r2SCAN meta-GGA gives an atomically thin sheet of Pd2TeSeS2 (remark: doubtful) an electron affinity of 4.1 eV.
WC predicts that tetragonal NbTiSr$_2$O$_6$ (P4/mmm) has a density of states within about 0.2 eV of the Fermi level of 0.200 states/eV per atom.
DFT (PBEsol) gives trigonal GaIn$_2$N$_3$ (P3m1) a lattice constant a of 3.417 Å, a lattice constant c of 16.75 Å, a density of 6.697 g/cm³, a mean distance to the nearest neighbour of 2.045 Å, a shortest distance from Ga to its first shell of neighbours of 1.926 Å and a longest distance from Ga to its first shell of neighbours of 2.052 Å.
r2SCAN+D3(BJ) gives tetragonal In$_4$CuAg (I422) a density of states within about 0.2 eV of the Fermi level of 0.359 states/eV per atom.
TPSS gives rhombohedral CoHgO$_2$ (R3m) (remark: not the ground state) a density of states within about 0.2 eV of the Fermi level of 0.336 states/eV per atom, a mean Fermi velocity of 2.179 10⁵ m/s, a spin polarisation near the Fermi level of 69.70 % and a largest spin moment on one atom of 0.957 μB.
GW (G₀W₀@PBE) gives trigonal AlIn$_3$P$_3$As (P3m1) a calculated band gap of 1.2 eV.
DFT-LDA gives rhombohedral AlInO$_3$ (R3c) (-0.75% uniaxial strain along [1-100]) a hole mass (harmonic mean over directions) of 2.642 m_e.
HSE06 hybrid DFT predicts that hexagonal Mo$_2$Se$_3$Te (P-6m2) (P3m1 order with 15% unlike pairs) (remark: doubtful: it includes the strain energy of another functional's geometry) has an energy relative to the P3m1 order with 6% unlike pairs of 1.239 meV/atom.
DFT (PBEsol) predicts that W3GaN (Pm-3m) (-2.4% uniaxial strain along [001]) has a density of states within about 0.2 eV of the Fermi level of 0.462 states/eV per atom, an energy relative to the unstrained cell of 13.69 meV/atom and a uniaxial stress, positive in tension of -13.72 GPa.
TASK gives cubic Co$_2$CaS$_4$ (Fd-3m) a mean electron mass of 0.79 electron masses.
DFT (PBEsol) gives orthorhombic Al$_2$Cu$_4$NbTi (Pmm2) a density of states within about 0.2 eV of the Fermi level of 0.740 states/eV per atom.
DFT (PBE) gives ScInN2 (R-3m) (+2% biaxial strain in the (0001) plane, other dimensions held) a mean in-plane stress, positive in tension of 8.371 GPa.
In the lab, NaVO3 (C2/c) shows a = 10.543, b = 9.458, c = 5.876 Å (powder XRD, on the paper's own axes). In the lab, unstrained NaVO3 (α, monoclinic, C2/c) shows a density of 2.91 g/cm³ (single crystal, directly measured). DFT (PBE) gives alpha-sodium trioxovanadate(V) (+1% biaxial strain in the (001) plane) a lattice constant a of 10.94 Å, a lattice constant b of 9.886 Å, a lattice constant c of 5.960 Å, a density of 2.685 g/cm³, a mean distance to the nearest neighbour of 1.836 Å and a shortest distance from Na to its first shell of neighbours of 2.393 Å.
r2SCAN meta-GGA predicts that orthorhombic NbTaV$_4$Ti$_2$Si$_8$ (Amm2) (remark: doubtful: it relaxed to a cell whose proportions differ from the given one's by over 8%) has a density of states within about 0.4 eV of the Fermi level of 0.585 states/eV per atom.
rev-vdW-DF2 predicts that WMo3O12 (Pm) (+1.2% uniaxial strain along [100]) has a longest distance from W to its first shell of neighbours of 2.123 Å and a mean transverse strain of -0.380 %.
SCAN gives zinc-blende GaSb (F-43m) (+3% biaxial strain in the (001) plane) a volume of 30 Å³ per atom.
GFN1-xTB (tight binding) gives monoclinic HfGeSi$_4$N$_8$ (Pm) a volume of 12 Å³ per atom.
r2SCAN meta-GGA gives tetragonal Hf$_2$MgCaP$_4$ (P4/mmm) a volume of 19 Å³ per atom.
DFT (PBEsol) gives monoclinic YNbO$_4$ (yttrium niobate) (P2/c) a static permittivity of 17.
MACE-MPA-0 (machine-learned potential) gives LuAlNb2O8 (Cm) (remark: without LO-TO splitting) a top optical phonon of 871 cm⁻¹.
DFT (PBE) gives trigonal B$_3$NP$_2$ (P3m1) a lattice constant a of 3.016 Å, a lattice constant c of 15.03 Å, a density of 3.041 g/cm³, a mean distance to the nearest neighbour of 1.781 Å, a shortest distance from P to its first shell of neighbours of 1.880 Å and a longest distance from P to its first shell of neighbours of 1.976 Å.
DFT (PBEsol) predicts that Li2TaNbO6 (R3) (+2.4% uniaxial strain along [1-100], other dimensions held) has an energy relative to the unstrained cell of 3.429 meV/atom and a uniaxial stress, positive in tension of 4.810 GPa.
DFT-LDA gives orthorhombic SnPbSTe (Pmm2) (remark: without LO-TO splitting) a top optical phonon of 174 cm⁻¹.
DFT-LDA predicts that trigonal Pt$_3$TiSSe$_7$ (P3m1) has a density of states within about 0.4 eV of the Fermi level of 0.315 states/eV per atom and a largest spin moment on one atom of 0.000 μB.